Simulation summary

Crystal, Space group, Case, Theory, Remark, Result, experiment
Al2PAs, R3m, -2.4% biaxial strain in the (11-20) plane, PBE0@PBE, -, "calculated direct gap Eg,dir 3.423 eV", -
tantalum tetratelluride, P4/mcc, -, PBEsol, without LO-TO splitting, highest optical phonon frequency at Γ 181 cm⁻¹, -
Ga7P2As5, R3m, -, LDA, -, calculated energy gap 0.70 eV, -
LuFe2, Fd-3m, -, PBE, doubtful: it includes the strain energy of another functional's geometry, formation energy -0.12 eV atom⁻¹, -
ordered Cd0.5Mg0.5Pt2, P-6, -, SevenNet-0 (machine-learned potential), -, "C44 24.85 GPa; νH 0.410; longitudinal wave velocity of the polycrystalline aggregate 3.573 km/s; speed of sound (shear waves, polycrystal) 1.395 km/s; Debye temperature derived from elastic moduli 185.0 K", -
RuCo3GeSi3, R3, -, PBE, -, density of electronic states g(E) within roughly 0.2 eV on either side of the Fermi level 0.561 states/eV per atom; spin polarization near EF -50.47 %; largest local magnetic moment (spin contribution) 0.294 Bohr magnetons, -
LaYH6O6, P-6, -, PBEsol, -, electron effective mass 0.55 m_e, -
dibarium nitride, R-3m, -, PBE+D3(BJ), -, density of electronic states g(E) within roughly 0.2 eV on either side of the Fermi level 0.643 states/eV per atom; average Fermi velocity 2.772 10⁵ m/s, -
NiFe, Pm-3m, -, WC, -, net spin moment 1.73 Bohr magnetons per atom, "Fe0.5Ni0.5 (alloy, Fm-3m): saturation moment per atom = 1.56 μB (single crystal, 300 K, disordered, volume magnetization)"
CuPt-ordered InP0.5As0.5, -, -0.5% axial strain in the [0001] direction, r2SCAN, -, strain-induced change in total energy 0.231 meV per atom; uniaxial stress σ (positive in tension) -0.524 GPa, -
In3SbP2, I-4m2, "-1.5% biaxial strain in the (110) plane, other dimensions held", WC, -, strain-induced change in total energy 4.703 meV per atom; average in-plane stress (tensile positive) -1.855 GPa, -
HfTiGe2, Pmma, -, r2SCAN+rVV10, doubtful: it includes the strain energy of another functional's geometry, formation energy -0.49 eV atom⁻¹, -
MoSSe, P-6m2, +6.75% shear strain between [11-20] and [1-100], LDA, without LO-TO splitting, highest optical phonon frequency at Γ 463 cm⁻¹, "MoSSe (Janus 2H-type monolayer, P3m1): highest zone-centre phonon = 441 cm⁻¹ (monolayer, 298 K, Raman)"
titanium nitride, -, "+2.4% (111) biaxial strain, out-of-plane dimension fixed", MEAM (force field), -, strain-induced change in total energy 24.35 meV per atom; average in-plane stress (tensile positive) 16.05 GPa, -
ordered Ge0.75Si0.25, Pmn2_1, +0.75% axial strain in the [001] direction, MACE-MPA-0 (machine-learned potential), -, V/N 22.7 Å3/atom, -
Mg5S4Se, R3m, -, MACE-MPA-0 (machine-learned potential), -, C44 15.70 GPa, -